When TaPt₂ in Immm, orthorhombic (at 6 GPa) is calculated with HSEsol (remark: without LO-TO splitting), the top zone-centre optical mode is 187 cm⁻¹.
We ran MACE-MPA-0 (machine-learned potential) on La₃Ni₂Au in P4/mmm, tetragonal (in the unit cell of Y₃Ni₂Au) (remark: without LO-TO splitting) and found that its top zone-centre optical mode is 127 cm⁻¹.
We ran LDA on 2H-tungsten(IV) selenide in P6₃/mmc, hexagonal (remark: without LO-TO splitting) and found that its top zone-centre optical mode is 310 cm⁻¹. Experimentally, it has a highest zone-centre phonon of 310 cm⁻¹ (resonant Raman scattering).
We ran PBEsol on PtAg₃ in Pm3̄m, cubic (remark: without LO-TO splitting) and found that its top zone-centre optical mode is 188 cm⁻¹.
We ran r2SCAN on ZnPbSn₂P₃Sb in P1, triclinic ((100)-plane biaxial strain: -0.5%) (remark: without LO-TO splitting) and found that its top zone-centre optical mode is 336 cm⁻¹.
We ran PET-OMat-S (machine-learned potential) on CeCoGe3 in I4mm (+0.5% uniaxial strain along [100]) (remark: without LO-TO splitting) and found that its top zone-centre optical mode is 294 cm⁻¹.
When MgHgS2 in P3m1 is calculated with PET-OMAD-S (machine-learned potential) (remark: without LO-TO splitting), the top zone-centre optical mode is 347 cm⁻¹.
We ran rVV10 on Al4Se3S3 in Cm (+0.5% uniaxial strain along [001]) (remark: without LO-TO splitting) and found that its top zone-centre optical mode is 481 cm⁻¹.